Calculated properties

crystal & space group & system & theory & remark & result & expt. \\
\hline
BiPO4 & #63 & - & PET-OMat-S (machine-learned potential) & - & volume per atom 13.9 A^3/atom & BiPO4 (P21/m): volume = 13.44 Å³/atom (diffraction) \\
Al2Ti5C3 & #166 & uniaxially strained by +0.5% along [0001] & PBE & - & average transverse strain -0.079 % & - \\
AlPb2SbO6 & #123 & - & MACE-MPA-0 (machine-learned potential) & - & G_Hill 88.02 GPa; Hill Young's modulus EH 219.7 GPa; c11 263.2 GPa; c12 93.69 GPa; c13 97.92 GPa; c33 210.1 GPa & - \\
HfGeSi2O8 & Imm2 & at 10 GPa & PBEsol & - & cell length a 6.076 Å; cell parameter along the b axis 6.294 Å; c-axis lattice parameter 5.766 Å; mass per unit volume 6.556 g cm⁻³; mean nearest-neighbor separation 1.796 Å; minimum distance from Hf to its nearest neighbors 1.990 Å & - \\
RuNiGa2 & P4/mmm & +1.5% shear strain between [100] and [001] & PBEsol & doubtful: it includes the strain energy of another functional's geometry & E_strain 0.924 meV atom⁻¹ & - \\
GaIn2Se2S2 & #156 & under 8 GPa & optB88-vdW & - & DOS within ~0.2 eV of EF 0.475 states/eV per atom & - \\
Ti & P6/mmm & - & PBE & - & c13 51.54 GPa; c33 248.4 GPa; c44 54.28 GPa; Poisson's ratio (Voigt–Reuss–Hill average) 0.266; speed of sound (longitudinal, polycrystalline) 6.468 km s⁻¹; transverse sound velocity vt of the polycrystalline aggregate 3.651 km s⁻¹ & C13 = 60.8 GPa (300 K, measured polycrystal stiffness), C33 = 228.4 GPa (300 K, measured polycrystal stiffness), C44 = 70.5 GPa (300 K, measured polycrystal stiffness); Ti (P63/mmc): longitudinal speed of sound = 5.99 km/s (298 K), transverse speed of sound = 3182 m/s (293 K); Ti (hcp, P63/mmc): Poisson's ratio = 0.34 \\
NaBa4Sb3O & I4/mcm & - & HSEsol & - & computed direct band gap 1.472 eV & - \\
ZnMgO2 & #6 & ε_biax = +1% in the (010) plane & PBE & - & cell length a 5.750 Å; cell parameter along the b axis 3.269 Å; c-axis lattice parameter 10.56 Å; mass per unit volume 4.071 g cm⁻³; mean nearest-neighbor separation 1.998 Å; minimum distance from Zn to its nearest neighbors 2.006 Å & - \\
NbTaLi2O6 & #5 & - & r2SCAN & - & me* 2.02 mₑ & - \\
ZnAgPt2 & #47 & ε_biax = +1% in the (100) plane & PBEsol & without LO-TO splitting & highest-frequency Γ mode without LO–TO splitting 196 cm⁻¹ & - \\
AlGaP2 & #115 & - & PBE+D3 & without LO-TO splitting & highest-frequency Γ mode without LO–TO splitting 437 cm⁻¹ & - \\
Sn4S5Se3 & #8 & Cm site ordering, fraction of unlike pairs = 33% & PBE+D3(BJ) & - & formation energy per atom -0.46 eV/atom & - \\
PbGeSeS3 & #1 & - & PBEsol & - & volume per atom 26.7 A^3/atom & - \\
Cr2ZnO4 & #227 & +2.4% biaxial strain parallel to (001), zero out-of-plane strain & r2SCANh & not the ground state & maximum spin magnetic moment on a single atom 2.486 Bohr magnetons & - \\
InGa3Se4 & P3m1 & -1% biaxial strain in the (0001) plane & HSE06@PBE & - & computed E_gap 1.47 eV & - \\